DFT results

Calculations on Ge4SSeTe2 in Cmmm with r2SCAN yield a mean atomic volume of 23.9 Å³ per atom.

With MACE-MPA-0 (machine-learned potential), we obtain for monoclinic AlIn₄N₂As₃ in Cm, no. 8 (remark: doubtful) a mean atomic volume of 22.5 Å³ per atom.

With HSE06, we obtain for rhombohedral Au-Cu-Sn compound Au₃CuSn₃ in R-3, no. 148 a mean atomic volume of 22.1 Å³ per atom.

With vdW-DF2, we obtain for trigonal TaSnS₂Te₂ in P3m1, no. 156 (remark: doubtful: this method may have relaxed the cell to another structure than the given one) a mean atomic volume of 29.2 Å³ per atom.

With LDA, we obtain for hexagonal Ta₂Sr₃O₃S₄ in P6₃, no. 173 a mean atomic volume of 19.5 Å³ per atom.

Calculations on cubic Laves phase Ni₂Sc with PET-OMAD-S (machine-learned potential) yield a mean atomic volume of 13.2 Å³ per atom. As measured, it has a volume of 13.72 Å³/atom (diffraction).

Calculations on trigonal rubidium hafnium chloride (RbHf₂Cl₆) in P-31m, no. 162 with HSE06 yield a mean atomic volume of 29.2 Å³ per atom.

With SevenNet-0 (machine-learned potential), we obtain for tetragonal Sc-Li-Zn-Ga compound Sc₄LiZnGa₂ in P4/mmm, no. 123 a mean atomic volume of 19.1 Å³ per atom.

With r2SCAN, we obtain for orthorhombic rubidium scandium gallium fluoride (RbScGaF₇) in Amm2, no. 38 (+2.4% uniaxial strain along [001]) a mean atomic volume of 13.7 Å³ per atom.

Calculations on Ga2AlN2Sb in P63mc (at 1.5 GPa) with rev-vdW-DF2 yield a mean atomic volume of 16.0 Å³ per atom.

With r2SCAN, we obtain for VInO₄-III (+3% biaxial strain in the (001) plane) a mean atomic volume of 14.1 Å³ per atom. Measurements on unstrained VInO4 (Cmcm) find a volume of 13.53 Å³/atom (diffraction).

Calculations on orthorhombic C₄H₆N₂Te₂Ge in Pmmn, no. 59 (at 1 GPa) with rVV10 yield a mean atomic volume of 14.7 Å³ per atom.

With r2SCAN, we obtain for tetragonal strontium palladium arsenide (Sr₂Pd₄As₃) in I-4m2, no. 119 (at 6 GPa) a mean atomic volume of 19.7 Å³ per atom.

With PBEsol, we obtain for Ta2MnPd9 in I4/mmm (I4/mmm order with 56% unlike pairs) a mean atomic volume of 14.8 Å³ per atom.

With r2SCAN, we obtain for tetragonal nickel aluminum phosphide (Ni₁₂AlP₃) in P4/mmm, no. 123 (at 6 GPa) a mean atomic volume of 10.2 Å³ per atom.

With PET-OMat-S+D3(BJ) (machine-learned potential), we obtain for orthorhombic AgSbS₂ in Pnma, no. 62 (+1% biaxial strain in the (010) plane) a mean atomic volume of 23.0 Å³ per atom. When unstrained AgSbS2 (C2/c) is measured, the volume is 23.17 Å³/atom (diffraction).

Calculations on orthorhombic CBr₃F in Pnma, no. 62 with r2SCAN+D3(BJ) yield a mean atomic volume of 26.1 Å³ per atom.

Calculations on trigonal thallium aluminum tungsten oxide (TlAlW₂O₈) in P-3m1, no. 164 with HSE06 yield a mean atomic volume of 17.3 Å³ per atom.

With PBEsol, we obtain for trigonal strontium ruthenium oxide (SrRu₂O₆) in P-31m, no. 162 a mean atomic volume of 13.5 Å³ per atom.

Calculations on monoclinic Ba₂Si₃O₈ in P2₁, no. 4 with r2SCAN+D3(BJ)-ATM yield a mean atomic volume of 15.5 Å³ per atom. In the lab, Ba2Si3O8 (P21) shows a volume of 15.67 Å³/atom (diffraction).

With SOGGA11, we obtain for Ti4AuC2As in P-6m2 a mean atomic volume of 14.0 Å³ per atom.

With r2SCAN, we obtain for MoPO4 in Cmcm (at 15 GPa) (remark: not the ground state) a mean atomic volume of 10.4 Å³ per atom.

Calculations on Sc4Ru3Pd in P4/mmm with r2SCAN yield a mean atomic volume of 16.7 Å³ per atom.

Calculations on tetragonal Pt-Ni-Cu compound Pt₅Ni₄Cu in P4/mmm, no. 123 with LDA (remark: doubtful) yield a mean atomic volume of 12.5 Å³ per atom.